formula & space group & system & theory & cell volume per atom [A^3/atom] & experiment \\
\hline
Ba2ZnO3 & Immm & - & PBEsol & 17 & Ba2ZnO3 (C2/c): volume = 17.36 Å³/atom (diffraction) \\
MnPd2In & Fm-3m & -1.5% biaxial strain in the (001) plane & MACE-MPA-0 (machine-learned potential) & 17 & - \\
MgZr4InC2 & P-6m2 & - & HSE06 & 19 & - \\
Cs2LiSb & F-43m & - & r2SCAN & 39 & - \\
Mg4IrPtAl2 & P-6m2 & - & r2SCAN & 18 & - \\
ordered Al1.5Ga0.5PN & I4/mmm & - & PBEsol & 13 & - \\
Al4NPBi2 & Pm & - & r2SCAN & 22 & - \\
Ti3N2 & R-3c & - & HSE06 & 11 & - \\
HfInN2 & P4/mmm & - & vdW-DF2 & 14 & - \\
ZnSn2 & C2/m & - & r2SCAN & 24 & - \\
CoNi3In4 & Im-3m & - & r2SCAN+rVV10 & 15 & - \\
MgZr3C & Pm-3m & - & PBEsol & 19 & - \\
Hf2ZrPd3Zn6 & Imm2 & - & r2SCAN & 16 & - \\
Ce2Co2Si5Ge & Amm2 & - & r2SCAN & 16 & - \\
tellurium (Te) & Pm-3m & - & AM05 & 31 & Te (P3121): volume = 33.99 Å³/atom (diffraction) \\
MgAg2SiSe2S2 & Pc & - & r2SCAN & 23 & - \\
ordered Si0.25Ge0.75 & R-3m & - & r2SCAN & 22 & - \\
ordered In0.5Ga0.5S0.5Se0.5 & C2/m & - & r2SCAN+rVV10 & 24 & - \\
anatase-type stannic oxide & I41/amd & - & rigid-ion Morse (force field) & 13 & SnO2 (P42/mnm): volume = 11.91 Å³/atom (diffraction) \\
Ba2NbO4 & I4/mmm & - & r2SCAN & 16 & - \\
ZrSi2-type hafnium digermanide & - & (010) in-plane biaxial strain of -4.5% & PBEsol & 17 & unstrained HfGe2 (Cmcm): volume = 18.03 Å³/atom (diffraction) \\
V6RhPd & Pm-3 & - & PBEsol & 13 & - \\
YTiNi4Ga2 & P-6m2 & - & r2SCAN+rVV10 & 14 & - \\
SrYAu2Zn2 & C2/m & - & PBEsol & 22 & - \\
Ge3Si2C & P3m1 & (11-20) in-plane biaxial strain of +1.6% & r2SCAN & 19 & - \\
SrCa2P2 & P-3m1 & - & PBEsol & 28 & - \\
RbNbS3 & Cmc21 & - & PBEsol & 25 & - \\
ZrTaNb2 & Fm-3m & - & LDA & 18 & - \\
ordered Ge0.5Si0.5C & R3m & -1% [0001] uniaxial strain & r2SCAN & 12 & - \\
IrPtGe & F-43m & - & optB86b-vdW & 16 & - \\
YSc3Al4Si4 & Cm & - & r2SCAN-L & 18 & - \\
PbGe13 & I-4m2 & - & PBEsol & 24 & - \\